First-principles data

r2SCAN run on CeCd3 (Fm-3m) finished: wavelength (dip in reflectance) = 460 nm, reflectance (dip in reflectance) = 47 %
r2SCAN run on Ca4ZnAl (P4/mmm) finished: permittivity at 633 nm (ε1) = -9.7, permittivity at 633 nm (ε2) = 7.8
r2SCAN+rVV10 shifted to the HSE06 gap run on K2Na2TeS (P4mm) finished: onset of direct absorption at 1 per μm = 2.92 eV, calculated onset above band gap = 0.07 eV, onset of direct absorption at 10 per μm = 4.17 eV, direct absorption at 589 nm = 0.00 per μm, efficiency of an ideal solar cell 0.5 μm thick by direct absorption = 5.1 %
r2SCAN run on MoAlB MAB phase finished: formation energy = -0.5 eV/atom; vs measured: formation enthalpy = -132 kJ/mol (layered orthorhombic MoAlB, ceramic, 298 K, thermal analysis and calorimetry with literature data for MoB and Al)
r2SCAN run on Fe4Pd5Au (P4/mmm) finished: resistivity times mean free path along worst axis = 14.9 ×10⁻¹⁶ Ω m², spin polarisation of current = 50 %
r2SCAN run on Mg3CuGa3 (C2/m) finished: elastic constant (C44) = 28.1 GPa, elastic constant (C55) = 33.3 GPa, elastic constant (C66) = 20.5 GPa, elastic constant (C15) = 2.1 GPa, elastic constant (C25) = 2.8 GPa, elastic constant (C35) = 5.1 GPa
r2SCAN run on Li5Mg7 (C2/m) finished: permittivity at 633 nm (ε1) = -23, permittivity at 633 nm (ε2) = 24
r2SCAN run on CuAuZn (I4mm) finished: states at the Fermi level = 0.26 per eV per atom
r2SCAN run on La2RhAu (R-3m) finished: mean Bader basin volume (La) = 23.1 Å³, mean Bader basin volume (Rh) = 30.0 Å³, mean Bader basin volume (Au) = 34.5 Å³
HSE06 run on Li7PaO6 (P1) finished: calculated band gap = 5.5 eV
r2SCAN run on LaCoAl (Pnma) finished: quadrupole coupling size (Co) = 35.1 MHz, highest NQR line (Co) = 7.50 MHz, field gradient Vzz (Al) = -1.09 ×10²¹ V/m², field gradient's asymmetry (Al) = 0.17, quadrupole coupling size (Al) = 3.86 MHz, highest NQR line (Al) = 1.15 MHz
r2SCAN run on NbWIr6 (P-6m2) finished: electrons per atom (filled shells, Nb 4d) = 4.2, band centre from the Fermi level (filled shells, Nb 4d) = -3.76 eV, electrons per atom (filled shells, W 5d) = 4.8, band centre from the Fermi level (filled shells, W 5d) = -3.91 eV, electrons per atom (filled shells, Ir 5d) = 7.8, band centre from the Fermi level (filled shells, Ir 5d) = -3.96 eV